First-principles data

compound, space group, method, V/N [A^3/atom], lab value
CdZnTe2, P3m1, PET-OMAD-S (machine-learned potential), 31, -
Cu1 Zn1, "R-3m, rhombohedral", MS2, 12, Cu1 Zn1 (Pm-3m): volume = 12.77 Å³/atom (diffraction)
Li5 Na3 Se4, "P-43m, cubic", MACE-MPA-0 (machine-learned potential), 22, -
TiO2, P3221, rigid-ion Morse (force field), 19, TiO2 (P42/mnm): volume = 10.41 Å³/atom (diffraction)
Ca2 O6 Ru1 Ti1, "P4/mmm, tetragonal", LDA, 11, -
L12 PdPt3, -, PET-OMAD-S (machine-learned potential), 15, -
As3 Ga6 N1 P2, "P31m, trigonal", GFN1-xTB (tight binding), 21, -
Sc2Ge2Se5, P-3m1, rev-vdW-DF2, 23, -